Calculated properties

Formula, Space group, System, Method, Remark, Result, experiment
MgCu2TiO4, I-4, -, MACE-MPA-0 (machine-learned potential), -, c44 42.36 GPa; Voigt-Reuss-Hill Poisson ratio ν_VRH 0.379; polycrystalline P-wave velocity 5.779 km s⁻¹; transverse elastic wave velocity in the polycrystal 2.548 km s⁻¹; Debye temperature derived from elastic moduli 368.5 K, -
CdSb2, I4122, -, PBEsol, -, wavenumber of the lowest-lying optical phonon at the Brillouin zone centre (negative if imaginary) 31.22 cm-1, -
ScZnAlSn, Pmmm, -, HSE06, -, heat of formation -0.38 eV per atom, -
LuCuAl4Ge2, R-3m, -, PET-OMat-S (machine-learned potential), without LO-TO splitting, top zone-centre optical mode 295 cm-1, -
Cd3MnTe4, R3m, -, r²SCAN, -, average volume per atom 34.5 Å³ per atom, -
RbBaRhF6, F-43m, -, PBEsol, -, heat of formation -2.69 eV per atom, -
CsIBr6, P-1, -, r²SCAN, -, volumetric mass density 3.817 g/cc; ⟨dNN⟩ 2.748 Å; unit-cell edge length a 5.550 Å; lattice constant b 7.200 Å; c lattice constant 8.752 Å; mean bond length between the Cs site and its 6 nearest neighbours 3.753 Å, -
γ-PbGe4O9, -, uniaxially strained by +1.2% along [100], OFR2, doubtful, average electron effective mass 1.36 mₑ, -
ZnHgSSe, P3m1, same cell size and shape as CdHgSSe, HSEsol, -, calculated lowest direct band-gap energy E_dir 0.873 eV, -
Pb3STeSe, C2/m, under biaxial strain of +1.2% in the (100) plane, r2SCAN+rVV10, -, calculated energy band gap 0.56 eV, -
V2CrRh5, Amm2, "Amm2 ordering, 50% unlike pairs", HSE06, -, calculated energy band gap 0.00 eV, -
C12H14N4O2, P21/c, -, r2SCAN+D3(BJ), doubtful, average electron effective mass 2.67 mₑ, -
La2NiCuGe2, P-6m2, -, PBEsol, -, "near-Fermi-level density of states (DOS, window half-width ≈ 0.2 eV) 0.658 states/eV per atom", -
chalcopyrite AgGaTe2, -, uniaxially strained by +0.5% along [110], PBEsol, doubtful: the gap is so narrow that the bands may be inverted, average electron effective mass 0.03 mₑ, -
Co2CuAl, P4/mmm, -, r2SCAN+SOC, -, "near-Fermi-level density of states (DOS, window half-width ≈ 0.2 eV) 0.666 states/eV per atom; largest local magnetic moment (spin contribution) 1.169 μ_B; maximum absolute m_orb over all atomic sites 0.053 μ_B", -
BaRhBiO6, P-31m, -, BEEF-vdW, doubtful: it includes the strain energy of another functional's geometry, energy per atom referenced to the P312 atomic arrangement 3.972 meV/atom, -
HfZrTaNbSn2, C2, -, PBEsol, -, "near-Fermi-level density of states (DOS, window half-width ≈ 0.4 eV) 0.569 states/eV per atom", -
L10 PtMn, -, uniaxially strained by +1.5% along [100], SevenNet-l3i5 (machine-learned potential), -, average volume per atom 15.3 Å³ per atom, unstrained PtMn (P4/mmm): volume 13.79 Å³/atom (diffraction)
CoNi, R-3m, -, r²SCAN, -, volumetric mass density 9.208 g/cc; ⟨dNN⟩ 2.454 Å; unit-cell edge length a 2.454 Å; c lattice constant 12.21 Å; shortest interatomic distance involving Ni 2.454 Å, -
Co4AgFe, Pmm2, -, LDA, -, calculated energy band gap 0.00 eV, -
CuC4N6, P4_2/mnm, -, PBEsol+SOC, -, total magnetic moment per atom 0.09 μ_B/atom, -
BaCa2MgSi2O8, P-3m1, -, r²SCAN, -, calculated lowest direct band-gap energy E_dir 5.677 eV, -
InAl5P5Sb, Cm, -, MACE-MPA-0 (machine-learned potential), without LO-TO splitting, top zone-centre optical mode 435 cm-1, -
W6Si3C2N, P2, -, SCAN, -, "near-Fermi-level density of states (DOS, window half-width ≈ 0.4 eV) 0.434 states/eV per atom", -